Task: estimate the optB88-vdW result for ZrSnS3Se (P3m1).
Answer: calculated widest gap in the density of states around E$_{F}$ 0.694 eV and calculated E$_{LUMO}$ − E$_{HOMO}$ 0.694 eV

Q: What does HSE06@PBE give for a neutral Ge antisite on the Si site (GeSi) (site 2 of 4) in HfGeSi$_{2}$O$_{8}$ (Pmm2) (supercell of 24 atoms)?
A: The calculated widest gap in the density of states around E$_{F}$ is 4.628 eV and the calculated E$_{LUMO}$ − E$_{HOMO}$ is 4.628 eV.

Q: What does PBE+D3(BJ) give for a neutral vacant Zn site (VZn) in zinc blende ZnO (supercell of 32 atoms) (remark: doubtful: the moment doesn't fit the electron count, so bands are partly filled on this k-mesh)?
A: The calculated widest gap in the density of states around E$_{F}$ is 1.128 eV and the calculated E$_{LUMO}$ − E$_{HOMO}$ is 0.000 eV.
Experimentally, undoped ZnO (zinc blende, F-43m) has a band gap of 3.27 eV.

Task: estimate the PBE+D3(BJ) result for a Cl-on-S substitution (ClS) (site 1 of 4) in Sn$_{3}$PtS$_{8}$ (P$\bar{1}$) (1 of 16 replaced) (remark: doubtful).
Answer: calculated widest gap in the density of states around E$_{F}$ 0.863 eV

Q: What does PBE+D3(BJ) give for AgAuO (Cmme)?
A: The calculated widest gap in the density of states around E$_{F}$ is 0.445 eV and the calculated E$_{LUMO}$ − E$_{HOMO}$ is 0.445 eV.

Q: What does AM05 give for a neutral Zn interstitial in MnZnS2 (Cm) (32-atom cell)?
A: The calculated widest gap in the density of states around E$_{F}$ is 0.385 eV and the calculated E$_{LUMO}$ − E$_{HOMO}$ is 0.000 eV.

Task: estimate the DFT-PBE result for a neutral vacant C site (VC) (site 4 of 6) in GeSi$_{5}$C$_{6}$ (P3m1) (supercell of 48 atoms).
Answer: calculated widest gap in the density of states around E$_{F}$ 0.299 eV and calculated E$_{LUMO}$ − E$_{HOMO}$ 0.053 eV

Q: What does B3LYP give for ordered WS$_{1.5}$Se$_{0.5}$ (P3m1)?
A: The calculated widest gap in the density of states around E$_{F}$ is 1.880 eV and the calculated E$_{LUMO}$ − E$_{HOMO}$ is 1.880 eV.

Q: What does DFT-PBEsol give for GaAl$_{2}$B$_{3}$N$_{6}$ (P3m1)?
A: The calculated widest gap in the density of states around E$_{F}$ is 3.427 eV and the calculated E$_{LUMO}$ − E$_{HOMO}$ is 3.427 eV.

Task: estimate the PW91 result for HgZn$_{2}$S$_{3}$ (P6$_{3}$mc).
Answer: calculated widest gap in the density of states around E$_{F}$ 0.846 eV and calculated E$_{LUMO}$ − E$_{HOMO}$ 0.846 eV

Q: What does HSE06@PBE give for a neutral F interstitial in stishovite (SiO2) (P42/mnm) (24-atom cell)?
A: The calculated widest gap in the density of states around E$_{F}$ is 3.901 eV, the calculated E$_{LUMO}$ − E$_{HOMO}$ is 3.349 eV, the total spin magnetic moment of the cell is 1 Bohr magnetons and the max. atomic spin moment m$_{s}$ is 0.381 Bohr magnetons.
Experiment gives undoped SiO2 (P42/mnm) an optical gap of 8.75 eV (single crystal, 290 K, optical absorption threshold).

Q: What does DFT-PBEsol give for a neutral Ag interstitial (Ag$_{i}$) in ordered Na$_{0.5}$Li$_{0.5}$AgCl$_{2}$ (Pmm2) (supercell of 32 atoms)?
A: The calculated widest gap in the density of states around E$_{F}$ is 1.329 eV and the calculated E$_{LUMO}$ − E$_{HOMO}$ is 0.000 eV.

Task: estimate the rev-vdW-DF2 result for a Se-on-Te substitution (SeTe) in zinc blende cadmium telluride (1 of 16 replaced).
Answer: calculated widest gap in the density of states around E$_{F}$ 0.463 eV and calculated E$_{LUMO}$ − E$_{HOMO}$ 0.463 eV
Experimentally, undoped CdTe (zincblende, F-43m) has a band gap of 1.4 eV.

Q: What does r2SCAN+rVV10 give for a neutral Pt monovacancy in Cs₂PtCl₃F₃ (Fmm2, orthorhombic) (cell size N_atoms = 36) (remark: doubtful: the cell's symmetry or starting geometry may have kept it from a lower structure)?
A: The calculated widest gap in the density of states around E$_{F}$ is 1.355 eV and the calculated E$_{LUMO}$ − E$_{HOMO}$ is 1.355 eV.

Task: estimate the PBE+D3(BJ) result for defect chalcopyrite CdAl$_{2}$Te$_{4}$ (I$\bar{4}$).
Answer: calculated widest gap in the density of states around E$_{F}$ 1.797 eV and calculated E$_{LUMO}$ − E$_{HOMO}$ 1.797 eV

Task: estimate the HSE06@PBE result for a neutral S-on-Se antisite (site 3 of 3) in In3GaSe3S (P3m1) (32-atom cell).
Answer: calculated widest gap in the density of states around E$_{F}$ 1.159 eV and calculated E$_{LUMO}$ − E$_{HOMO}$ 1.159 eV